Calculated properties

Compound  Space group  observed  Theory  Remark  Formation energy [eV per atom]
WNbO<sub>4</sub>  P-6m2, #187  -  PBE+D3(BJ)  -  -2.06
LaLiO<sub>2</sub>  C2/m, #12  -  DFT (PBEsol)  -  -2.80
PbMnBaAs  Imm2, #44  -  MACE-MPA-0 (machine-learned potential)  -  -0.31
ordered Zr<sub>0.5</sub>Ti<sub>0.5</sub>O<sub>2</sub>  P2<sub>1</sub>/m, #11  ZrTiO4 (alloy, Pbcn): formation enthalpy -2024 kJ/mol, or -3.496 eV/atom (298.15 K, oxide-melt solution calorimetry)  SCAN  doubtful: it includes the strain energy of another functional's geometry  -3.55
alpha-ScHO2  Pnma  ScHO2 (orthorhombic): formation enthalpy -1093.3 kJ/mol (298 K)  MACE-MPA-0+D3(BJ) (machine-learned potential)  -  -2.84
beta-Sn<sub>3</sub>N<sub>4</sub>  -  -  r2SCAN meta-GGA  -  0.21
Ga<sub>3</sub>Zr  I4/mmm, #139  -  PET-MAD-S 1.6 (machine-learned potential)  -  -0.52
ordered Li<sub>0.5</sub>K<sub>0.5</sub>Br  P4/mmm, #123  -  PBE+D3(BJ)  -  -1.71
SnHfGe<sub>2</sub>O<sub>8</sub>  Cmm2, #35  -  SevenNet-l3i5 (machine-learned potential)  -  -2.04
SnInLiSb<sub>2</sub>  P-4m2, #115  -  SCAN  doubtful: it includes the strain energy of another functional's geometry  -0.04
Co<sub>2</sub>RuSi<sub>6</sub>  Immm, #71  -  DFT (PBE)  -  -0.39
NiCo<sub>2</sub>Pt  P4/mmm, #123  -  DFT (PBE)  -  -0.07
ZnGeO<sub>2</sub>  P4/nmm, #129  -  r2SCAN meta-GGA  -  -1.10
ZrSn<sub>3</sub>Se<sub>8</sub>  P-3m1, #164  -  MACE-MPA-0+D3(BJ) (machine-learned potential)  -  -0.65
SbBP<sub>2</sub>  P-4m2, #115  -  DFT-LDA  -  0.15
In<sub>5</sub>NAs<sub>4</sub>  R3m, #160  -  DFT-LDA  -  -0.06